Calculated properties

Crystal & Symmetry & System & Method & Calculated band gap E$_g$ [eV] & measured \\
\hline
RbC8 & P6/mmm & -1.5% biaxial strain in the (0001) plane & GGA-PBEsol & 0.0 & unstrained RbC8 (Fddd): band gap = 0 eV (a metal, no gap) \\
wurtzite CdTe & - & - & LAK & 1.5 & CdTe (P63mc): band gap = 1.47 eV (film, UV-Vis absorption) \\
MgCd$_2$ZnSe$_4$ & Amm2 & uniaxial ε_[100] = -3.6%, ε$_⊥$ = 0 & GGA-PBEsol & 0.9 & - \\
Ni8GeSi7 & Pm & +3% biaxial strain in the (100) plane, other dimensions held & LDA & 0.0 & - \\